{"compound": "Tl2Na3Br5", "space_group": "C2/m, monoclinic", "method": "HSE03+SOC", "calculated minimum direct energy gap [eV]": 3.858}
{"compound": "Sn2Pd5", "space_group": "C2/c, monoclinic", "system": "In_Sn center, 1 in every 8 substituted", "method": "HSE06", "substitution energy E_sub [eV]": 0.2}
{"compound": "Sr4Mg3", "space_group": "Cmmm", "system": "In substituting for Mg, 1 in 12", "method": "PBEsol", "remark": "doubtful", "substitution energy E_sub [eV]": -0.7}
{"compound": "(100)-oriented MgCaSb surface", "space_group": "I4/mmm, tetragonal", "system": "film 4.4 angstroms in thickness", "method": "PBEsol", "surface energy [J m⁻²]": 0.8}
{"compound": "Cu5Pt4Ge", "space_group": "P-1, triclinic", "method": "PET-OMat-S (machine-learned potential)", "formation energy [eV per atom]": -0.2}
{"compound": "ZrAgCu2LiSe4", "space_group": "P-42m, tetragonal", "method": "TM", "atomic volume [Å^3/atom]": 22}
{"compound": "A15 PdV3", "method": "PBEsol", "lattice constant a [angstrom]": 4.750, "density ρ [g/cm³]": 8.032, "average nearest-neighbor distance ⟨dNN⟩ [angstrom]": 2.445, "average nearest-neighbor distance around V (CN = 14) [angstrom]": 2.760, "experiment": "a = 4.816 Å (Cr3Si type)"}
{"compound": "Au2Hf", "space_group": "I4/mmm, tetragonal", "system": "V_Hf⁰ center, supercell size: 27 atoms", "method": "r²SCAN", "DOS within ~0.4 eV of EF [states/eV per atom]": 0.292}
{"compound": "(100)-oriented SnCdNaKS4 surface", "space_group": "I-4, tetragonal", "system": "film 13.9 angstroms in thickness", "method": "r²SCAN", "ionization potential [eV]": 6.3}
{"compound": "InCuLa", "space_group": "P31m, trigonal", "system": "Ga_In center, 1 in every 9 substituted", "method": "PET-OMAD-S (machine-learned potential)", "substitution energy E_sub [eV]": 0.0}
{"compound": "(101)-oriented Ti3Sb surface", "space_group": "I4/mcm, tetragonal", "system": "film 11.6 angstroms in thickness", "method": "LDA", "DOS within ~0.2 eV of EF [states/eV per atom]": 1.137}
{"compound": "BeGePAs", "space_group": "I2_12_12_1, orthorhombic", "system": "Ge_P⁰ center, supercell size: 64 atoms", "method": "r²SCAN", "average outward movement of the atoms coordinating the defect site [angstrom]": 0.059, "maximum host-atom displacement [angstrom]": 0.125}
{"compound": "Mn3B2O6", "space_group": "Pnnm", "system": "Se substituting for O (site 1 of 2), 1 in 24", "method": "AM05+U", "remark": "not the ground state", "total magnetic moment per cell [μB]": 60, "largest single-site spin moment (m_max) [μB]": 4.676}
{"compound": "Sn6Pb2Se7S", "space_group": "Cm, monoclinic", "method": "rev-vdW-DF2", "atomic volume [Å^3/atom]": 27}
{"compound": "(100)-oriented GaPtSi surface", "space_group": "P4/nmm, tetragonal", "system": "film 10.3 angstroms in thickness", "method": "MVS", "remark": "doubtful", "DOS within ~0.2 eV of EF [states/eV per atom]": 0.370}
{"compound": "AlInAsSb", "space_group": "P3m1, trigonal", "system": "Sn_In center (next to 1 As and 3 Sb), 1 in every 8 substituted", "method": "r²SCAN", "remark": "doubtful", "substitution energy E_sub [eV]": 1.0}
{"compound": "(101)-oriented Al4PtGe surface", "space_group": "P4/mmm, tetragonal", "system": "film 3.4 angstroms in thickness", "method": "r²SCAN", "workfunction [eV]": 4.1}
{"compound": "Bi4Te2S", "space_group": "C2/m, monoclinic", "method": "GFN1-xTB (tight binding)", "remark": "doubtful: it relaxed to a cell whose proportions differ from the given one's by over 8%", "atomic volume [Å^3/atom]": 29}
{"compound": "(100)-oriented IrLaGeN surface", "space_group": "P4/nmm, tetragonal", "system": "film 12.1 angstroms in thickness", "method": "SevenNet-l3i5 (machine-learned potential)", "surface energy [J m⁻²]": 1.0}
{"compound": "MgCd4Se5", "system": "(010) film, about 9 Å thick ({110} on the underlying cubic axes), with S for the outermost Se", "method": "r²SCAN", "electron affinity [eV]": 4.1}
{"compound": "Ag2RhMg6", "space_group": "P-3m1, trigonal", "method": "vdW-DF", "DOS within ~0.2 eV of EF [states/eV per atom]": 0.376}
{"compound": "CuAsSe", "space_group": "Pnma", "method": "vdW-DF2", "DOS within ~0.4 eV of EF [states/eV per atom]": 0.145}
{"compound": "Ba3AsPO2Se6", "space_group": "P3m1, trigonal", "method": "MS1", "remark": "doubtful", "me* [m0]": 0.37}
{"compound": "DyOCl", "space_group": "P4/nmm", "method": "r²SCAN", "calculated energy gap [eV]": 1.1, "experiment": "optical gap = 5.72 eV (tetragonal PbFCl-type, powder, diffuse reflectance spectroscopy)"}